compound, space group, system, theory, volume [Å³ per atom], expt.
MgCo6Ge3Si3, P-6m2, +2.4% biaxial strain parallel to (0001), PET-OMat-S (machine-learned potential), 13.0, -
hexagonal ZnTe, P63mc, +3% biaxial strain parallel to (0001), PBE+D3(BJ), 29.4, unstrained ZnTe (P63mc): volume 27.59 Å³/atom (diffraction)
LiTaO3, Cmcm, -, DFT-PBEsol, 13.9, "LiTaO3 (R3c): volume 10.57 Å³/atom (293 K, diffraction)"
Ga3N2Sb, P3m1, +0.75% biaxial strain parallel to (0001), r2SCAN+rVV10, 16.6, -